PBE+D3(BJ) gives tetragonal SnO a volume of 17.3 Å³/atom. In the lab, it shows a volume of 18.13 Å³/atom (296 K, diffraction).